Crystal, Symmetry, Case, experiment, Theory, Result
calcium indium arsenide (Ca₃In₂As₄), "Pnnm, no. 58", +1.5% biaxial strain in the (010) plane, -, MACE-MPA-0 (machine-learned potential), energy relative to the unstrained structure 2.966 meV/atom; mean biaxial stress (tension positive) 1.148 GPa
molybdenum arsenide (MoAs), "I4₁md, no. 109", -, -, MACE-MPA-0 (machine-learned potential), G_VRH 86.41 GPa; polycrystalline Young's modulus (Hill) 221.7 GPa; elastic stiffness constant C11 310.8 GPa; elastic stiffness constant C12 171.2 GPa; elastic stiffness constant C13 105.0 GPa; elastic stiffness constant C33 206.8 GPa
Mg4CePtAg2, R-3m, -1% uniaxial strain along [11-20], -, DFT-PBEsol, length of lattice vector c 26.36 Å; mass per unit volume 6.595 g/cc; mean nearest-neighbour (NN) spacing 2.729 Å; minimum first-shell distance around Pt 2.556 Å; longest center-to-vertex distance in the Pt coordination polyhedron 2.792 Å; avg. transverse strain ε_T 0.407 %
Cu₂FeGeS₄, "Fmm2, no. 42", +1.5% shear strain between [010] and [001], "Cu2FeGeS4 (I-42m): ordered moment = 3.5 μB (for Fe, give or take 0.3, at 4.2 K, by neutron diffraction, on a powder)", mBJ, largest atomic spin magnetic moment 3.338 Bohr magnetons